FrCdP (P4/nmm) | PET-MAD-S 1.6+D3(BJ) (machine-learned potential) | E_f -0.44 eV/atom
InBr₂ (Pnna) | hybrid DFT (HSE06) | lattice parameter along the a axis 8.023 angstrom | length of lattice vector b 10.74 angstrom | c-axis lattice parameter 10.75 angstrom | ρ 3.938 g/cm³ | nearest-neighbor distance averaged over all atoms 2.681 angstrom | minimum interatomic distance 2.522 angstrom; vs experiment: a = 7.976, b = 10.366, c = 10.388 Å (single crystal, single-crystal diffraction, on the paper's own axes), density 4.22 g/cm³ (orthorhombic, 298 K)
Ca2BiSbSe4F2 (Imma) | r2SCAN+D3(BJ) | mean nearest-neighbour (NN) distance of antimony for a coordination number of 5 2.809 angstrom
Hf9TiIn2 (P4/mmm) | r2SCAN+SOC | average DOS within approximately ±0.4 eV of the Fermi level 0.999 states/eV per atom